First-principles data

DFT-r2SCAN run on BiVF6 (space group Fm-3m) finished: V/N = 18.5 Å^3/atom
PET-OMat-S (machine-learned potential) run on HfMoN2 (space group P-6m2), under 12 GPa finished: V/N = 10.7 Å^3/atom
MACE-MPA-0 (machine-learned potential) run on Ti8CoPd3 (space group P4/mmm), +3% biaxial strain in the (110) plane finished: V/N = 15.9 Å^3/atom
DFT-r2SCAN run on Ba2SrO3 (space group Immm), Immm-ordered finished: V/N = 19.9 Å^3/atom
MACE-MPA-0 (machine-learned potential) run on PdAuSb2 (space group P-3m1), under 4 GPa finished: V/N = 21.9 Å^3/atom
DFT-r2SCAN run on AgAu5In4Sb4 (space group P-1) finished: V/N = 24.1 Å^3/atom
MACE-MPA-0 (machine-learned potential) run on YAgSi (space group P-62m) finished: V/N = 20.2 Å^3/atom
DFT (LDA) run on face-centered cubic Ar, +0.8% equibiaxial strain in (111) finished: V/N = 30.4 Å^3/atom
rev-vdW-DF2 run on ReNbS4 (space group R3m) finished: V/N = 18.0 Å^3/atom
MACE-MPA-0 (machine-learned potential) run on PdAu2 (space group C2/m), uniaxial strain ∥ [010]: -3.6% finished: V/N = 17.0 Å^3/atom
PET-OMat-S (machine-learned potential) run on MgTaRu2 (space group Fm-3m) finished: V/N = 15.4 Å^3/atom
DFT-PBEsol run on Pb3Te2Br2 (space group C2/m) finished: V/N = 36.3 Å^3/atom
DFT-PBEsol run on Ba3SrGe2O6 (space group P-3m1), +2% equibiaxial strain in (10-10) finished: V/N = 18.6 Å^3/atom
DFT-r2SCAN run on HfTa7 (space group P4/mmm) finished: V/N = 18.5 Å^3/atom
r²SCAN+D3(BJ)-ATM run on C5H5BO4 (space group P21/c), -1.2% biaxial strain in the (001) plane finished: V/N = 9.4 Å^3/atom [measured: unstrained C5H5BO4 (P21/c): volume 10.04 Å³/atom (100 K, diffraction)]
DFT-r2SCAN run on Pd2AuTl (space group Pm-3m) finished: V/N = 17.4 Å^3/atom
r²SCAN+SOC run on Ti5W4Al (space group P4/mmm) finished: V/N = 16.0 Å^3/atom
DFT-PBEsol run on NaLaZr2O6 (space group P4/mmm) finished: V/N = 13.7 Å^3/atom
DFT-PBEsol run on Sr2PtZn (space group P21/m) finished: V/N = 27.6 Å^3/atom
DFT-PBEsol run on BaSr2S3 (space group Immm) finished: V/N = 28.4 Å^3/atom
MACE-MPA-0 (machine-learned potential) run on K2BiRuO6 (space group Fm-3m) finished: V/N = 15.1 Å^3/atom
PET-MAD-S 1.6 (machine-learned potential) run on AgIn3Sb2Te2 (space group P-4m2) finished: V/N = 34.5 Å^3/atom
r²SCAN+rVV10 run on TiPbC2 (space group P3m1) finished: V/N = 17.0 Å^3/atom
WC run on matlockite-type BaFI finished: V/N = 27.3 Å^3/atom [measured: volume 28.74 Å³/atom (diffraction)]
DFT-r2SCAN run on AuBiTe (space group C2/c) finished: V/N = 29.5 Å^3/atom
r²SCAN+D3(BJ) run on C2H8Cl2N4O2Zn (space group P-1) finished: V/N = 11.1 Å^3/atom
rSCAN run on Ca2HfO4 (space group I4/mmm) finished: V/N = 14.0 Å^3/atom
DFT-PBEsol run on Mn2HgC (space group R-3m), parallel spin alignment finished: V/N = 12.2 Å^3/atom
PET-OMAD-S (machine-learned potential) run on MgPt2Al (space group P4/mmm), uniaxial strain ∥ [001]: +1% finished: V/N = 14.9 Å^3/atom
DFT-PBEsol run on LaCuAg3Si2 (space group Amm2) finished: V/N = 17.6 Å^3/atom
DFT (LDA) run on Hg3MgTe4 (space group R3m) finished: V/N = 33.4 Å^3/atom
DFT-PBEsol run on CsTiSe2 (space group C2/c), -2% equibiaxial strain in (100) finished: V/N = 33.3 Å^3/atom